Task: estimate the r2SCAN+D3(BJ) result for P substituting for Se (site 3 of 3) in SnGeSSe3 [P3m1] (1 in 12).
Answer: substitution energy 1.65 eV

Task: estimate the DFT (r2SCAN) result for the lead zirconium titanium oxide Pb$_3$ZrTi$_2$O$_9$ [No. 6].
Answer: lattice constant a 5.837 Å, lattice constant b 3.981 Å and lattice constant c 8.984 Å

Q: What does SevenNet-0+D3(BJ) (machine-learned potential) give for V$_\text{Ga}^{0}$ (site 1 of 2) in lanthanum bismuth gallium oxide LaBiGa$_2$O$_6$ [No. 146] (30 atoms per supercell, pure elements as reference)?
A: The formation energy is 6.80 eV.

Task: estimate the PET-MAD-S 1.6 (machine-learned potential) result for lautite (CuAsS) [No. 62].
Answer: formation energy -0.26 eV/atom
Measurements on it find a formation enthalpy of -64.3 kJ/mol (at 298 K, by electromotive force measurements).